Simulation summary

formula & symmetry & method & result & expt. \\
\hline
Cu3 O4 & #141 & r2SCAN+U & calculated least direct gap 0.82 eV & - \\
Mn1 Te2 Ti1 & #166 & r2SCAN+rVV10 & calculated least direct gap 0.17 eV & - \\
Nb3 O6 Y1 & #155 & hybrid DFT (HSE06) & calculated least direct gap 2.33 eV & - \\
F8 Nb1 Rh1 & #2 & r2SCAN+rVV10 & calculated least direct gap 1.68 eV & - \\
Ni2MoO6 & Pbcn & r2SCAN+U & calculated least direct gap 0.67 eV & - \\
Ru1 Se6 Sn2 & #12 & r2SCAN+rVV10 & calculated least direct gap 0.50 eV & - \\
Mg1 Mo2 Se6 W1 & #2 & r2SCAN+rVV10 & calculated least direct gap 0.65 eV & - \\
Zn2Sb2S5 & Pba2 & r2SCAN+rVV10 & calculated least direct gap 1.40 eV & - \\
B2 Nb1 O6 Sc1 & #148 & hybrid DFT (HSE06) & calculated least direct gap 2.17 eV & - \\
Cu1 F6 K1 Ni1 & #216 & hybrid DFT (HSE06) & calculated least direct gap 2.90 eV; density 3.87 g/cm³; energy above competing phases 38 meV/atom & - \\
Hf1 S5 Zn3 & #31 & r2SCAN+rVV10 & calculated least direct gap 1.18 eV & - \\
ZnAl$_{2}$S$_{4}$ (zinc thioaluminate) & #4 & r2SCANh & calculated least direct gap 4.34 eV; density 2.36 g/cm³; energy above competing phases 128 meV/atom & ZnAl2S4 (β', P63mc): density = 2.63 g/cm³ (298 K) \\
NiSnO3 & Pmn21 & r2SCAN+U+rVV10 & calculated least direct gap 0.67 eV & - \\
spinel Co3Se4 & Fd-3m & hybrid DFT (HSE06) & calculated least direct gap 1.81 eV & - \\
wurtzite AlP & P63mc & hybrid DFT (HSE06) & calculated least direct gap 3.24 eV & AlP (F-43m): smallest direct gap = 3.62 eV \\
CuMn(CO3)2 & P21/c & r2SCAN+U & calculated least direct gap 1.48 eV & - \\
Al2 Be1 F2 Mg1 O4 & #62 & DFT (r2SCAN) & calculated least direct gap 6.75 eV & - \\
Be2B6O11 & P-1 & DFT (r2SCAN) & calculated least direct gap 8.05 eV & - \\
Ge1 O7 V2 & #14 & r2SCAN+rVV10 & calculated least direct gap 2.87 eV & - \\
Ba1 Ni2 O2 & #141 & hybrid DFT (HSE06) & calculated least direct gap 2.11 eV & - \\
Mg1 O3 Tc1 & #161 & hybrid DFT (HSE06) & calculated least direct gap 2.95 eV & - \\
Be1 Fe1 Si1 & #129 & hybrid DFT (HSE06) & calculated least direct gap 1.21 eV & - \\
Ba1 Na2 O4 Si1 & #62 & hybrid DFT (HSE06) & calculated least direct gap 5.56 eV & - \\
orthorhombic SrCuO$_{2}$ & - & hybrid DFT (HSE06) & calculated least direct gap 3.49 eV & optical gap = 1.42 eV (roughly, for light polarised along the Cu–O chains, at 300 K, by optical absorption and photoreflectance, on a single crystal) \\
K1 Ni2 O6 Sr2 & #2 & r2SCANh & calculated least direct gap 2.21 eV; density 5.04 g/cm³; energy above competing phases 41 meV/atom & - \\
O6 Sn1 Tc2 & #136 & hybrid DFT (HSE06) & calculated least direct gap 2.57 eV; density 6.68 g/cm³; energy above competing phases 17 meV/atom & - \\
Mg3 O4 V1 & #166 & r2SCAN+U & calculated least direct gap 2.69 eV & - \\
Na2Mg(CO3)2 & R-3 & hybrid DFT (HSE06) & calculated least direct gap 6.71 eV; density 2.73 g/cm³; energy above competing phases -10 meV/atom & density = 2.729 g/cm³ (288 K) \\
Ag3 Bi2 Cs3 & #217 & hybrid DFT (HSE06) & calculated least direct gap 0.82 eV; calculated band gap with spin-orbit coupling 0.25 eV & - \\
TcO2 & P42/mnm & hybrid DFT (HSE06) & calculated least direct gap 0.98 eV & - \\
Lu2 O5 Sr2 & #55 & DFT (r2SCAN) & calculated least direct gap 3.55 eV & - \\
MgZnScAlSe5 & R3m & hybrid DFT (HSE06) & calculated least direct gap 0.96 eV; calculated band gap with spin-orbit coupling 0.83 eV & - \\